According to GGA-PBE, ordered ZnS$_{0.25}$Se$_{0.5}$Te$_{0.25}$ (Pmm2) (-1% uniaxial strain along [100]) has a computed band gap of 1.11 eV.
In the lab, HfSiO4 (amorphous) shows a band gap of 6.0 eV. According to HSE, HfSiO4 (Cmmm) has a computed band gap of 3.49 eV.
According to GGA-PBE, InGa$_2$Al$_3$N$_6$ (P3m1) has a computed band gap of 1.12 eV.
Experiment gives unstrained BaTiO3 (P4mm) a band gap of 3.4 eV (bulk). According to SCAN, rhombohedral BaTiO$_3$ (R3m) (-1.6% biaxial strain in the (10-10) plane) has a computed band gap of 2.45 eV.
At the GGA-PBEsol level, Y$_3$C$_2$Br (P$\bar{3}$m1) (-0.75% biaxial strain in the (0001) plane) (remark: doubtful: the gap is so narrow that the bands may be crossed or inverted) shows a computed band gap of 0.10 eV.
As measured, unstrained MgSiO3 (enstatite, Pbca) has a band gap of 8.8 eV (300 K, normal-incidence specular reflectance). At the PBEsol+D3 level, MgSiO3 (R32) (+2.4% uniaxial strain along [1-100], other dimensions held) shows a computed band gap of 4.36 eV.
At the rSCAN level, MoMnO$_4$ (Cmmm) (at 5 GPa) shows a computed band gap of 0.00 eV.
As measured, unstrained Si3N4 (amorphous) has a band gap of 5.0 eV (stoichiometric). At the GFN1-xTB (tight binding) level, β-Si$_3$N$_4$ (+3% uniaxial strain along [11-20]) shows a computed band gap of 4.63 eV.
When unstrained WS2 (P63/mmc) is measured, the band gap is 1.4 eV (bulk, indirect). According to HSE, WS$_2$ (P6$_3$/mmc) (+2.4% biaxial strain in the (0001) plane) has a computed band gap of 1.29 eV.
In experiments on CsCl (CsCl type, Pm-3m) at ambient pressure, the band gap is 8.3 eV (mostly low-temperature values). At the LDA level, rock salt CsCl (at 6 GPa) shows a computed band gap of 4.27 eV.
At the GGA-PBE level, CSi$_2$O$_6$ (C222) shows a computed band gap of 6.03 eV.
At the GGA-PBEsol level, PbClI (F$\bar{4}$3m) shows a computed band gap of 2.33 eV.
According to revTPSS, Hf$_4$C$_3$N (Pm$\bar{3}$m) (+2.4% biaxial strain in the (001) plane) has a computed band gap of 0.00 eV.
Experiment gives unstrained HfSe2 (P-3m1) a band gap of 1.13 eV. At the LDA level, 1T-HfSe$_2$ (-0.8% uniaxial strain along [11-20]) shows a computed band gap of 0.00 eV.
According to GW (G0W0@PBE), ordered Ge$_{0.25}$Si$_{0.75}$O$_2$ (Immm) has a computed band gap of 6.59 eV.
As measured, Al2SiO5 (Pnma) has a band gap of 9.1 eV (single crystal, XPS valence edge plus core-level electron energy loss onset). At the r²SCAN+D3(BJ) level, sillimanite (Al$_2$SiO$_5$) (Pnma) shows a computed band gap of 5.96 eV.
According to GGA-PBE, MnPt$_6$Ni$_5$ (P4/mmm) (+2% biaxial strain in the (001) plane, other dimensions held) has a computed band gap of 0.00 eV.
According to HSE06@PBE, CsBrF (I4/mmm) (+0.75% biaxial strain in the (001) plane) has a computed band gap of 3.87 eV.
According to TPSS, AgCu2Sn (Pm) has a computed band gap of 0.00 eV.
According to GLLB-SC, Cd6S4TeSe (R3) has a computed band gap of 1.80 eV.
At the PW91 level, PbSrHfNbO$_6$ (F$\bar{4}$3m) (-1.5% biaxial strain in the (001) plane) shows a computed band gap of 0.00 eV.
According to HSE, CrBO$_3$ (R$\bar{3}$c) has a computed band gap of 4.10 eV.
According to r²SCAN, Cd4S3Se (Pm) has a computed band gap of 1.32 eV.
At the rev-vdW-DF2 level, GeSb$_2$S$_2$Te$_2$ (R3m) shows a computed band gap of 0.53 eV.